{"compound": "Sr2CoTeO6", "space_group": "R-3", "method": "r²SCAN+U", "remark": "without LO-TO splitting", "maximum zone-center phonon frequency (no LO-TO splitting) [cm^-1]": 731, "lab value": "Sr2CoTeO6 (P21/c): highest zone-centre phonon = 753 cm⁻¹ (powder, 295 K, unpolarised Raman scattering)"}
{"compound": "ilmenite-type MnGeO3", "method": "r²SCAN+U", "remark": "without LO-TO splitting", "maximum zone-center phonon frequency (no LO-TO splitting) [cm^-1]": 699}
{"compound": "Mg3HgTe4", "space_group": "P-43m", "method": "r²SCAN+rVV10", "remark": "without LO-TO splitting", "maximum zone-center phonon frequency (no LO-TO splitting) [cm^-1]": 271}
{"compound": "NbO(PO4)", "space_group": "P4/nmm", "method": "HSE06 hybrid DFT", "remark": "without LO-TO splitting", "maximum zone-center phonon frequency (no LO-TO splitting) [cm^-1]": 1192}
{"compound": "MgHgSe2", "space_group": "I-42d", "method": "r²SCANh", "remark": "without LO-TO splitting", "maximum zone-center phonon frequency (no LO-TO splitting) [cm^-1]": 290}
{"compound": "Ba4Hf3TiO12", "space_group": "P4/mmm", "method": "HSE06 hybrid DFT", "remark": "without LO-TO splitting", "maximum zone-center phonon frequency (no LO-TO splitting) [cm^-1]": 731}
{"compound": "Na5Mn3Sb2O10", "space_group": "P1", "method": "r²SCAN+U", "remark": "without LO-TO splitting", "maximum zone-center phonon frequency (no LO-TO splitting) [cm^-1]": 616}
{"compound": "hexagonal BaAl2O4", "space_group": "P63", "method": "r²SCANh", "remark": "without LO-TO splitting", "maximum zone-center phonon frequency (no LO-TO splitting) [cm^-1]": 941}
{"compound": "Li7W5O16", "space_group": "P1", "method": "r²SCAN+U+rVV10", "remark": "without LO-TO splitting", "maximum zone-center phonon frequency (no LO-TO splitting) [cm^-1]": 913}
{"compound": "YVO3", "space_group": "Pnma", "method": "HSEsol", "remark": "without LO-TO splitting", "maximum zone-center phonon frequency (no LO-TO splitting) [cm^-1]": 716}
{"compound": "ScAl3N4", "space_group": "Cm", "method": "r2SCAN meta-GGA", "remark": "without LO-TO splitting", "maximum zone-center phonon frequency (no LO-TO splitting) [cm^-1]": 752}
{"compound": "ScInS3", "space_group": "Cmc21", "method": "r²SCAN+rVV10", "remark": "without LO-TO splitting", "maximum zone-center phonon frequency (no LO-TO splitting) [cm^-1]": 372}
{"compound": "BaSr2Y2Cu2PtO10", "space_group": "Cm", "method": "r²SCAN+U", "remark": "without LO-TO splitting", "maximum zone-center phonon frequency (no LO-TO splitting) [cm^-1]": 652}
{"compound": "Sr3Ge2O7", "space_group": "P21/c", "method": "r²SCANh", "remark": "without LO-TO splitting", "maximum zone-center phonon frequency (no LO-TO splitting) [cm^-1]": 837}
{"compound": "Mg2GeO4", "space_group": "Fd-3m", "method": "HSE06 hybrid DFT", "remark": "without LO-TO splitting", "maximum zone-center phonon frequency (no LO-TO splitting) [cm^-1]": 783, "lab value": "highest zone-centre phonon = 777 cm⁻¹ (powder, Raman)"}
{"compound": "KCaSiO3(OH)", "space_group": "P21", "method": "r²SCANh", "remark": "without LO-TO splitting", "maximum zone-center phonon frequency (no LO-TO splitting) [cm^-1]": 2796}
{"compound": "LuGaO3", "space_group": "P63cm", "method": "r²SCANh", "remark": "without LO-TO splitting", "maximum zone-center phonon frequency (no LO-TO splitting) [cm^-1]": 733}
{"compound": "In2SeS2", "space_group": "I41md", "method": "r²SCAN+rVV10", "remark": "without LO-TO splitting", "maximum zone-center phonon frequency (no LO-TO splitting) [cm^-1]": 354}
{"compound": "K3SbO4", "space_group": "P2/c", "method": "r²SCANh", "remark": "without LO-TO splitting", "maximum zone-center phonon frequency (no LO-TO splitting) [cm^-1]": 651}
{"compound": "Hg2BeTe3", "space_group": "Cmc21", "method": "r²SCANh", "remark": "without LO-TO splitting", "maximum zone-center phonon frequency (no LO-TO splitting) [cm^-1]": 439}
{"compound": "Li2GeN2", "space_group": "P21/c", "method": "r²SCANh", "remark": "without LO-TO splitting", "maximum zone-center phonon frequency (no LO-TO splitting) [cm^-1]": 799}
{"compound": "monoclinic Gd2SiO5", "method": "r2SCAN meta-GGA", "remark": "without LO-TO splitting", "maximum zone-center phonon frequency (no LO-TO splitting) [cm^-1]": 1028}
{"compound": "orthorhombic perovskite NaTaO3", "space_group": "Pnma", "method": "PBE0", "remark": "without LO-TO splitting", "maximum zone-center phonon frequency (no LO-TO splitting) [cm^-1]": 967}
{"compound": "Fe7Ti5O18", "space_group": "P1", "method": "r²SCAN+U+rVV10", "remark": "without LO-TO splitting", "maximum zone-center phonon frequency (no LO-TO splitting) [cm^-1]": 710}
{"compound": "wurtzite-stannite Cu2CdSiSe4", "method": "r2SCAN meta-GGA", "remark": "without LO-TO splitting", "maximum zone-center phonon frequency (no LO-TO splitting) [cm^-1]": 412}
{"compound": "Ca3Si9B36C", "space_group": "R3m", "method": "r2SCAN meta-GGA", "remark": "without LO-TO splitting", "maximum zone-center phonon frequency (no LO-TO splitting) [cm^-1]": 1060}
{"compound": "RbNaTiO3", "space_group": "C2/c", "method": "HSE06 hybrid DFT", "remark": "without LO-TO splitting", "maximum zone-center phonon frequency (no LO-TO splitting) [cm^-1]": 827}
{"compound": "InSbTe3", "space_group": "R3m", "method": "r²SCAN+rVV10", "remark": "without LO-TO splitting", "maximum zone-center phonon frequency (no LO-TO splitting) [cm^-1]": 169}
{"compound": "MgTe2O5", "space_group": "Pbcn", "method": "r2SCAN meta-GGA", "remark": "without LO-TO splitting", "maximum zone-center phonon frequency (no LO-TO splitting) [cm^-1]": 816}
{"compound": "BaPbAl4O8", "space_group": "Pm", "method": "HSE06 hybrid DFT", "remark": "without LO-TO splitting", "maximum zone-center phonon frequency (no LO-TO splitting) [cm^-1]": 890}
{"compound": "perovskite LaLuO3", "method": "HSE06 hybrid DFT", "remark": "without LO-TO splitting", "maximum zone-center phonon frequency (no LO-TO splitting) [cm^-1]": 632}
{"compound": "tetragonal BaO2", "method": "r2SCAN meta-GGA", "remark": "without LO-TO splitting", "maximum zone-center phonon frequency (no LO-TO splitting) [cm^-1]": 908, "lab value": "highest zone-centre phonon = 843 cm⁻¹ (powder, Raman)"}